| Crystal | Symmetry | Case | Theory | Remark | Result | measured |
|---|---|---|---|---|---|---|
| PtS2Cl6 | P-1 | at 4 GPa | r²SCAN+D3(BJ) | - | longest distance from Pt to its first shell of neighbours 2.296 Å; change in volume -14.64 % | - |
| Li5Se | P-62m, no. 189 | - | DFT-PBEsol | - | volume 16.9 Å³ per atom | - |
| TaGa | Cmcm, no. 63 | - | DFT-r2SCAN | - | lowest optical phonon at the zone centre (negative if imaginary) 79.88 cm⁻¹ | - |
| zinc blende BeS | - | - | DFT-PBEsol | - | density 2.406 g/cm³; mean distance to the nearest neighbour 2.096 Å; lattice constant a 4.840 Å; mean distance from the Be site to its 4 nearest neighbours 2.096 Å | density 2.36 g/cm³ (cubic, 298 K), a = 4.865 Å (sphalerite, 298 K) |
| SnGe3Si6 | R3m, no. 160 | +1.2% biaxial strain in the (0001) plane | GFN1-xTB (tight binding) | - | volume 23.9 Å³ per atom | - |
| Al3P2As | P3m1, no. 156 | - | GFN1-xTB (tight binding) | - | elastic constant C44 29.80 GPa; Poisson's ratio (Hill average) 0.286; Vickers hardness (empirical estimate) 5.214 GPa; longitudinal speed of sound in a polycrystal 6.407 km/s; transverse speed of sound in a polycrystal 3.506 km/s; elastic Debye temperature 418.8 K | - |
| YCo3NiSn | P2/m, no. 10 | - | DFT-HSE06 | - | energy of formation -0.37 eV per atom | - |
| MgZn3Te4 | Pm | - | DFT-r2SCAN | without LO-TO splitting | top optical phonon 270 cm⁻¹ | - |
| CdHg2SeTe2 | I-4m2, no. 119 | - | TASK | - | mean electron mass 0.03 electron masses | - |
| ScPt2Ga | I-4m2, no. 119 | - | MACE-MPA-0 (machine-learned potential) | - | bulk modulus 160 GPa | - |
| 1T-CrSe2 | - | - | PBEsol+DMFT | - | largest lasting moment of a d shell in the paramagnet 2.735 μB; largest instantaneous moment of a d shell 3.094 μB | - |
| wurtzite BAs | - | -0.5% biaxial strain in the (10-10) plane | PET-OMat-S (machine-learned potential) | - | volume 13.9 Å³ per atom | unstrained BAs (F-43m): volume 13.63 Å³/atom (diffraction) |
| Mg6AuZn | I4/mmm, no. 139 | - | DFT-r2SCAN | - | volume 20.0 Å³ per atom | - |
| TaMo3 | P4/mmm, no. 123 | - | TM | - | density of states within about 0.2 eV of the Fermi level 0.499 states/eV per atom; mean Fermi velocity 6.669 10⁵ m/s | - |
| Ba2SnPbO6 | C2/m | +1% uniaxial strain along [100] | PBEsol+D3(BJ) | - | energy relative to the unstrained cell 0.805 meV/atom; uniaxial stress, positive in tension 1.697 GPa | - |
| NiTe | R-3m, no. 166 | -1% uniaxial strain along [1-100] | HSE06+D3(BJ) | - | calculated band gap 0.00 eV | - |
| W2P3 | P-6m2, no. 187 | - | MACE-MPA-0 (machine-learned potential) | - | elastic constant C44 64.47 GPa; Poisson's ratio (Hill average) 0.340; longitudinal speed of sound in a polycrystal 5.805 km/s; transverse speed of sound in a polycrystal 2.857 km/s; elastic Debye temperature 383.2 K | - |
| MgBe3O4 | Cm | - | DFT-r2SCAN | doubtful | hole mass (harmonic mean over directions) 1.718 m_e | - |
| W2TaAl3 | Cmmm, no. 65 | - | optB88-vdW | - | lowest optical phonon at the zone centre (negative if imaginary) 66.35 cm⁻¹ | - |
| Pt7Mg | Fm-3m, no. 225 | - | DFT-r2SCAN | - | resistivity at 300 K 10.8 μΩ cm | - |
| SrCuAsF | P4/nmm | +1.12% shear strain between [100] and [001] | DFT-r2SCAN | - | density of states within about 0.2 eV of the Fermi level 0.357 states/eV per atom; energy relative to the unstrained cell 0.301 meV/atom; shear stress 0.469 GPa | - |
| CrB-type NiB | - | +4.5% shear strain between [100] and [010] | MACE-MPA-0 (machine-learned potential) | - | energy relative to the unstrained cell 6.210 meV/atom; shear stress 5.548 GPa | - |
| SrIrZn | P-6m2, no. 187 | - | PET-OMat-S (machine-learned potential) | - | volume 23.5 Å³ per atom | - |
| Ba2CaB2Se6 | C2/m, no. 12 | - | DFT-HSE06 | - | mean distance from Se to its nearest neighbour 1.944 Å | - |